Computed values

Within PBE+D3(BJ), In<sub>4</sub>TeSe<sub>2</sub>S (space group R3m) (remark: without LO-TO splitting) is found to have a top optical phonon of 244 cm-1.
Within PET-OMat-S (machine-learned potential), MgCdS<sub>2</sub> (space group R3m) (+1% biaxial strain in the (0001) plane) is found to have a lowest optical phonon at the zone centre (negative if imaginary) of 62.43 cm⁻¹.
Within rev-vdW-DF2, TiPt3Se8 (space group C2/m) (-2.4% biaxial strain in the (100) plane) is found to have a volume of 21.1 Å³/atom.
Cs<sub>4</sub>TlNbBr<sub>12</sub> (space group R-3m) was studied in optB88-vdW, where its energy of formation equals -1.62 eV/atom.
Within PET-OMAD-S (machine-learned potential), CdZnTe<sub>2</sub> (space group P3m1) is found to have a volume of 31.1 Å³/atom.
Rb<sub>2</sub>CuSbCl<sub>6</sub> (space group P-3m1) was studied in PBEsol (remark: doubtful), where its hole mass (harmonic mean over directions) equals 4.128 m_e.
spinel cadmium aluminum oxide was studied in PBE, where its density equals 5.027 g/cm³, its mean distance to the nearest neighbour equals 1.987 Å, its lattice constant a equals 8.475 Å and its mean distance from the Al site to its 6 nearest neighbours equals 1.962 Å.
CuTa (space group Pm-3m) was studied in PET-OMat-S (machine-learned potential) (remark: without LO-TO splitting), where its top optical phonon equals 155 cm-1.
BeF2 (space group P6222) was studied in GW (G0W0 from PBE), where its computed band gap equals 12.62 eV.
EuYbMg<sub>4</sub>Bi<sub>4</sub> (space group C2/m) was studied in SevenNet-0 (machine-learned potential) (remark: without LO-TO splitting), where its top optical phonon equals 217 cm-1.
TiMoPt<sub>4</sub> (space group F-43m) was studied in PBE, where its computed band gap equals 0.00 eV.
Within PET-OMAD-S (machine-learned potential), t-hafnium(IV) oxide (remark: without LO-TO splitting) is found to have a top optical phonon of 655 cm-1. When HfO2 (P21/c) is measured, the highest zone-centre phonon is 773 cm⁻¹ (Raman scattering).